Calculated properties

When GaZr (I4_1/amd) is calculated with r2SCAN, the formation energy is -0.72 eV per atom.
We ran r2SCAN on GaAlS3 (P-3m1) and found that its formation energy is -1.01 eV per atom.
When HfFeSb (F-43m) is calculated with PBE, the formation energy is -0.37 eV per atom.
When Ba3Cl2In2O5 (I4/mmm) is calculated with r2SCAN, the formation energy is -2.52 eV per atom.
When InMgNi4Tm2 (Pmm2) is calculated with PBEsol, the formation energy is -0.43 eV per atom.
We ran r2SCAN+D4 on BiCl2O2Y (Imma) and found that its formation energy is -2.48 eV per atom.
We ran r2SCAN on Ag2CaMg (Fm-3m) and found that its formation energy is -0.22 eV per atom.
When NiCuZn (Imm2) is calculated with r2SCAN, the formation energy is -0.11 eV per atom.
We ran r2SCAN+rVV10 on NiS4Ti2 (C2/m) and found that its formation energy is -1.36 eV per atom.
We ran r2SCAN+rVV10 on MgCl2 (P42/nmc) and found that its formation energy is -2.11 eV per atom. Experimentally, MgCl2 (CdCl2 type, R-3m) has a formation enthalpy of -642 kJ/mol.
When CuSe (P4/nmm) is calculated with r2SCAN, the formation energy is -0.13 eV per atom. Experiment gives CuSe (α, P63/mmc) a formation enthalpy of -39.5 kJ/mol (298.15 K, direct synthesis calorimetry).
When P4Rb6S16Sr3 (P-4) (treated as non-magnetic) is calculated with r2SCAN+rVV10, the formation energy is -1.26 eV per atom.
When KSe4Zr2 (P2/m) is calculated with PBE, the formation energy is -1.43 eV per atom.
We ran PBE on BaAc3 (Pm-3m) and found that its formation energy is 0.07 eV per atom.
When NbRh2 (Pnma) is calculated with PBE, the formation energy is -0.49 eV per atom.
When cubic double perovskite Ba2O6TaY is calculated with r2SCAN, the formation energy is -3.48 eV per atom.
When AuGeK (P6_3/mmc) is calculated with PBE, the formation energy is -0.18 eV per atom.
When CsCl-type GaRu is calculated with r2SCAN, the formation energy is -0.33 eV per atom. In experiments on it, the formation enthalpy is -70.8 kJ/mol (give or take 0.024, by direct synthesis calorimetry).
We ran r2SCAN on RbLiY2O4 (R3m) and found that its formation energy is -3.02 eV per atom.
We ran r2SCAN on BeCl6Cs2Mg (P-3m1) and found that its formation energy is -2.02 eV per atom.
We ran r2SCAN on Ag3Te2 (P4/nmm) and found that its formation energy is -0.03 eV per atom.
We ran r2SCAN on Rh3Sc2Si5 (C2/c) and found that its formation energy is -0.92 eV per atom.
When InLiO8W2 (C2/c) is calculated with r2SCAN, the formation energy is -2.29 eV per atom.
When GaO4Sb (P2_12_12) is calculated with r2SCAN+rVV10, the formation energy is -1.86 eV per atom.